Simulation summary

Al35NbN36 in P3m1 was studied in r²SCAN, where its bulk modulus equals 208 GPa.

Within r²SCAN, Y3N2 in R-3m is found to have a bulk modulus of 100 GPa.

Within r²SCAN, anti-ThCr2Si2-type Er2BiO2 is found to have a bulk modulus of 81 GPa.

Within r2SCAN+U, Ni2V4O9 in Cc is found to have a bulk modulus of 211 GPa.

Within r2SCAN+U, SrMn2F6 in P-31m is found to have a bulk modulus of 66 GPa.

HfIr2 in I4_1/amd was studied in PBEsol, where its bulk modulus equals 269 GPa.

Within r²SCAN, ScCo6As4 in P-6m2 is found to have a bulk modulus of 162 GPa.

Within r²SCAN, hexagonal CaAl2O4 is found to have a bulk modulus of 85 GPa.

Within r²SCAN, ZnGa2SiN4 in I-42m is found to have a bulk modulus of 207 GPa.

As measured, Sr2SnO4 (I4/mmm) has a bulk modulus of 122 GPa (powder, synchrotron XRD in a diamond anvil cell). Sr2SnO4 in Pbam was studied in r²SCAN, where its bulk modulus equals 116 GPa.

Within r²SCAN, Na3PtIn3O8 in C2/m is found to have a bulk modulus of 90 GPa.

Within PBEsol, Zr5Sn2C3 in R-3m is found to have a bulk modulus of 153 GPa.

arsenopyrite-type RuSbTe in P21/c was studied in r2SCAN+rVV10, where its bulk modulus equals 123 GPa.

Ac3P2S in Immm was studied in PBEsol, where its bulk modulus equals 75 GPa.

BaLa2MgO5 in Immm was studied in r2SCAN+rVV10, where its bulk modulus equals 120 GPa.

Hf2NiGe2 in C2/m was studied in r²SCAN, where its bulk modulus equals 161 GPa.

Gd3B2N4 in Immm was studied in r²SCAN, where its bulk modulus equals 165 GPa.

Cu2TiSe3 in C2/m was studied in r²SCAN, where its bulk modulus equals 55 GPa.

Within r²SCAN, Zn16O15Se in Cm is found to have a bulk modulus of 139 GPa.

SmCuAl in P-62m was studied in r²SCAN, where its bulk modulus equals 81 GPa.

Na3Ba7Ir2 in Cmmm was studied in r²SCAN, where its bulk modulus equals 14 GPa.

La4Bi2O in P4/nmm was studied in r2SCAN+rVV10, where its bulk modulus equals 61 GPa.

Cu2HgSe3 in Cc was studied in r2SCAN+rVV10, where its bulk modulus equals 70 GPa.

Within r2SCAN+rVV10, Sc4In2O in I4/mmm is found to have a bulk modulus of 86 GPa.